Calculated properties

1. Mg<sub>4</sub>IrPdIn<sub>2</sub> in P-6m2: DFT (r2SCAN) bulk modulus 84 GPa
2. anti-La2O3-type Mg<sub>3</sub>N<sub>2</sub>, -3% biaxial strain in the (11-20) plane: DFT (PBEsol) calculated smallest direct gap 1.826 eV [measured: unstrained Mg3N2 (Ia-3): band gap 2.8 eV]
3. Zr3S4Te2 in P3m1, at 1.5 GPa: r²SCAN+D3(BJ) change in volume -4.206 %
4. BeSn<sub>2</sub>HgSe<sub>4</sub> in P2/m: hybrid DFT (HSE06) (remark: doubtful: it includes the strain energy of another functional's geometry) energy of formation -0.2 eV per atom
5. HfPd in P4/nmm, +1.5% biaxial strain in the (110) plane: DFT (LDA) (remark: doubtful) mean Fermi velocity 2.431 10⁵ m/s
6. SiO<sub>2</sub> in P2<sub>1</sub>/c: DFT (r2SCAN) lowest optical phonon at the zone centre (negative if imaginary) 27.55 cm⁻¹, mean electronic relative permittivity 2.357, long-wavelength refractive index (mean over directions) 1.535 [measured: SiO2 (quartz, P3121): refractive index 1.543 (single crystal, at 755 nm); SiO2 (α-quartz, P3121): electronic permittivity 2.4]
7. VNbO<sub>4</sub> in C2/c: PET-OMat-S (machine-learned potential) volume 11 Å³ per atom
8. Zn<sub>4</sub>Sn<sub>3</sub>SiP<sub>8</sub> in C2, +2.4% biaxial strain in the (001) plane: HSE12s calculated smallest direct gap 1.742 eV